| compound | space group | system | theory | result | lab value |
|---|---|---|---|---|---|
| Zn6Te4SSe | P-4m2 | - | PET-OMAD-S (machine-learned potential) | bulk elastic modulus 55 GPa | - |
| WMo2VS8 | Pmm2, No. 25 | - | r²SCAN+D3(BJ) | density of electronic states g(E) within roughly 0.4 eV on either side of the Fermi level 0.227 states/eV per atom | - |
| Si3C | Imm2, No. 44 | - | GFN1-xTB (tight binding) | density of electronic states g(E) within roughly 0.4 eV on either side of the Fermi level 0.144 states/eV per atom | - |
| In | Fm-3m, No. 225 | - | AM05 | density of electronic states g(E) within roughly 0.2 eV on either side of the Fermi level 0.439 states/eV per atom; average electron speed at the Fermi level 14.56 10⁵ m/s | - |
| GaAl5N4As2 | P3m1 | O substituting for N (site 1 of 4), 1 in 16 | GGA-PBE | density of electronic states g(E) within roughly 0.4 eV on either side of the Fermi level 0.148 states/eV per atom | - |
| WMoTe4 | P-6m2 | Al substituting for Mo, 1 in 4 | rev-vdW-DF2 | lattice parameter a 3.572 Å; lattice parameter c 14.00 Å; mean dopant-site bond length (CN = 6) 2.785 Å; relative change in volume per atom 1.480 % | - |
| WP2 | Cmc2_1, No. 36 | - | SevenNet-l3i5 (machine-learned potential) | volume per atom 14.9 Å^3/atom | volume 14.64 Å³/atom (diffraction) |
| Zr4CN3 | R-3m, No. 166 | point defect Nb(Zr) (next to 3 C and 3 N), 1 in 16 | GGA-PBE | substitution energy E_sub 1.11 eV | - |
| bcc Fe | Im-3m, No. 229 | - | GGA-PBE | lattice parameter a 2.831 Å | a = 2.932 Å (bcc, high-temperature, above 1394 C) |
| PtAu | R-3m | (10-10) surface, 5.8 Å film | GGA-PBE | E_vac − EF 5.49 eV | - |
| MgSc | P4/mmm, No. 123 | - | LDA | ρ_calc 2.648 g/cm^3; mean nearest-neighbour (NN) spacing 3.044 Å; average bond length from Sc to its 12 closest atoms 3.200 Å; average bond length from Mg to its 12 closest atoms 3.200 Å | - |
| vacancy-ordered double perovskite Rb2PtCl6 | Fm-3m, No. 225 | - | RPBE | formation enthalpy -1.46 eV atom⁻¹ | formation enthalpy -1245.6 kJ/mol (298 K) |